Computed values

DFT (PBEsol) predicts that Fe2Ni5 (No. 166) ((11-20) in-plane biaxial strain of +0.75%) has a total magnetic moment per atom of 1.1 Bohr magnetons per atom. DFT (PBE) predicts that Sr2RuSnO6 (C2/m) (+3% uniaxial strain along [001]) has a total magnetic moment per atom of 0.2 Bohr magnetons per atom. DFT (PBE) predicts that Li2RhNi2C2 (No. 55) has a total magnetic moment per atom of 0.0 Bohr magnetons per atom. DFT (PBE) predicts that MgFeO2 (No. 166) ((0001) in-plane biaxial strain of +1.6%) has a total magnetic moment per atom of 1.0 Bohr magnetons per atom. DFT (PBEsol) gives a two-dimensional structure of CoNiO4 (uniaxial Δa/a_0 = +1%, with a the shortest lattice vector) a total magnetic moment per atom of 0.2 Bohr magnetons per atom. DFT (PBE) predicts that RuCo3GeSi3 (R3) (+1.6% uniaxial strain along [11-20]) has a total magnetic moment per atom of 0.1 Bohr magnetons per atom. rSCAN predicts that Mo3Fe3Ge2 (Pmmm) has a total magnetic moment per atom of 0.9 Bohr magnetons per atom. DFT (PBEsol) gives LaY2TiO6 (No. 156) a total magnetic moment per atom of 0.1 Bohr magnetons per atom. DFT (r2SCAN) gives ThCo2Ge2 (No. 129) (ferromagnetic (110) planes stacked antiferromagnetically) (remark: doubtful) a total magnetic moment per atom of 0.1 Bohr magnetons per atom. vdW-DF-cx predicts that Nb3MoS8 (No. 187) has a total magnetic moment per atom of 0.0 Bohr magnetons per atom. DFT (PBEsol) gives cubic SrRuO3 (Pm-3m) (at 7.5 GPa) a total magnetic moment per atom of 0.3 Bohr magnetons per atom. Measurements on SrRuO3 (orthorhombic perovskite, Pnma) at ambient pressure find a saturation moment per atom of 0.32 μB (single crystal, magnetization). SCAN gives NaTiNBr (No. 160) ((0001) biaxial strain, ε_∥ = +3%, ε_⊥ = 0) a total magnetic moment per atom of 0.2 Bohr magnetons per atom.